Computed values

lead ruthenium phosphide PbRuP$_{2}$ (space group R3m) / PET-OMat-S (machine-learned potential) / volume: 23 A^3/atom
V3N5 (space group Cmcm) / revPBE / volume: 11 A^3/atom
HfZrW2S8 (space group C2/m) / PET-OMAD-S (machine-learned potential) / volume: 19 A^3/atom
B2 nickel monoaluminide (space group Pm$\bar{3}$m) / DFT-PBEsol / volume: 12 A^3/atom [experiment: volume = 11.96 Å³/atom (diffraction)]